DFT results

crystal, symmetry, case, theory, result, experimental value
hafnium oxide (HfO2), I4/m, -, PBE0, high-frequency relative permittivity 3.28; wavenumber of the lowest optical phonon at the Γ point 57 1/cm; max. Gamma-point phonon frequency (incl. LO/TO splitting) 768 1/cm, HfO2 (phase not stated): electronic permittivity 4 (from refractive index squared)
TaC, P63/mmc, -, "r2SCAN, from the Fermi surface", average Drude plasma frequency 3.93 eV, TaC (Fm-3m): plasma energy 7.9 eV (fit to optical phase data)
MnTe, F-43m, -, r2SCAN+rVV10, V/N 30.9 Å³ per atom, "MnTe (P63/mmc): volume 25.70 Å³/atom (300 K, diffraction)"
lead copper oxide (PbCu2O2), C2/c, "temperature: 600, bands: hse06, carriers: holes, doping: 19", phonons at Γ and the response to a field (r2SCAN+U), static dielectric constant used in AMSET 13.9; effective phonon energy for polar optical scattering 28 meV, -